First-principles data

Q: What does LDA give for Ni2CN (P4/mmm)?
A: The calculated VBM–CBM gap is 0.00 eV.

Task: estimate the SevenNet-l3i5 (machine-learned potential) result for karrooite (MgTi2O5) (Cmcm) (+1% biaxial strain in the (001) plane).
Answer: atomic volume 11.8 Å³/atom
In the lab, unstrained MgTi2O5 (Cmcm) shows a volume of 11.37 Å³/atom (diffraction).

Task: estimate the r2SCAN result for hexagonal MnPdGe (P-62m) (spins ferromagnetic).
Answer: magnetic moment per atom 1.23 μB per atom
In the lab, MnPdGe (P-62m) shows a saturation moment per atom of 1.167 μB (powder, 6 K, saturation magnetization).

Q: What does PBEsol give for tetragonal ordered MgS0.5Se0.5 (P-4m2) (+2% biaxial strain in the (001) plane, other dimensions held)?
A: The strain energy per atom is 6.489 meV per atom and the average in-plane stress (tensile positive) is 2.056 GPa.

Q: What does LDA give for ZrTa3Si4 (Pmm2) (remark: doubtful: it includes the strain energy of another functional's geometry)?
A: The heat of formation is -0.37 eV/atom.

Q: What does LDA give for MgPt3N3F3 (Pm)?
A: The electronic density of states near the Fermi level (within about 0.2 eV) is 0.313 states/eV per atom.

Q: What does PBEsol give for monoclinic KCrAs2O7 (C2) (-1.5% biaxial strain in the (001) plane) (remark: doubtful: the cells may differ in a second way, such as a distortion that only some of them made, so their differences needn't come from the stated change)?
A: The atomic volume is 17.9 Å³/atom.

Task: estimate the PBEsol result for monoclinic Na3AlP2 (C2/c) (remark: doubtful: it relaxed to a cell whose proportions differ from the given one's by over 8%).
Answer: CBM effective mass 0.22 m₀

Q: What does PBE give for monoclinic ordered Ga0.75Al0.25P0.5As0.5 (Cm) (-0.75% uniaxial strain along [001]) (remark: doubtful)?
A: The εs is 13.5.

Task: estimate the GW (G0W0@PBE) result for orthorhombic ordered W0.25Mo0.75S2 (Pmm2) (+5.4% shear strain between [100] and [010]).
Answer: calculated minimum direct band gap 1.829 eV

Task: estimate the GLLB-SC result for trigonal ordered MoS1.5Se0.5 (P3m1) (-3% uniaxial strain along [0001], other dimensions held).
Answer: harmonic mean of the directional hole effective masses 0.659 m₀

Q: What does PBEsol give for trigonal Cu2GaScO4 (P-3m1) (on the lattice of Cu2GaAlO4) (remark: without LO-TO splitting)?
A: The maximum zone-center phonon frequency (no LO-TO splitting) is 836 cm⁻¹.

Q: What does PBE give for tetragonal Ta2VC3 (I4/mmm) (+0.75% biaxial strain in the (001) plane)?
A: The atomic volume is 10.7 Å³/atom.

Q: What does PET-OMAD-S (machine-learned potential) give for tetragonal Pb2CGe (P-4m2)?
A: The single-crystal elastic constant C44 is 21.70 GPa.

Task: estimate the PBEsol result for orthorhombic TiNbGa2 (Pmmm) (-1.5% biaxial strain in the (001) plane).
Answer: calculated VBM–CBM gap 0.00 eV

Q: What does PBEsol give for monoclinic Cu3TaAs2I2 (Cm)?
A: The electronic density of states near the Fermi level (within about 0.4 eV) is 0.283 states/eV per atom and the total-energy difference E − E(ordered Cmm2) is 56.90 meV per atom.

Task: estimate the PBEsol result for SrSnS2 (P21/c) (on the lattice of BaSnS2).
Answer: frequency of the highest optical mode at Γ in the computed cell 262.8 cm⁻¹

Task: estimate the r2SCAN result for orthorhombic Mn2Co3O8 (Cmce).
Answer: largest on-site spin moment 4.040 Bohr magnetons

Task: estimate the HSE06@PBE result for trigonal ordered Mg0.375Zn0.625S0.875Se0.125 (P3m1) (+2% biaxial strain in the (11-20) plane).
Answer: calculated minimum direct band gap 2.555 eV

Q: What does PET-OMAD-S (machine-learned potential) give for stumpflite (PtSb) (-1% biaxial strain in the (0001) plane)?
A: The strain energy per atom is 2.264 meV per atom and the average in-plane stress (tensile positive) is -1.732 GPa.

Q: What does PBE give for ZrGeSi2O8 (P3)?
A: The heat of formation is -2.59 eV/atom.

Q: What does GLLB-SC give for hexagonal ordered W0.5Mo0.5Te2 (P-6m2) (-2.25% biaxial strain in the (0001) plane)?
A: The harmonic mean of the directional hole effective masses is 0.562 m₀.

Q: What does PBE give for cubic MgZrF6?
A: The ε∞ (isotropic average) is 2.004 and the min. optical phonon freq. at Γ (imag. as negative) is 24.99 cm⁻¹.

Q: What does PBE give for trigonal La2YLuO6 (P3m1) (-0.75% biaxial strain in the (0001) plane)?
A: The atomic volume is 15.1 Å³/atom.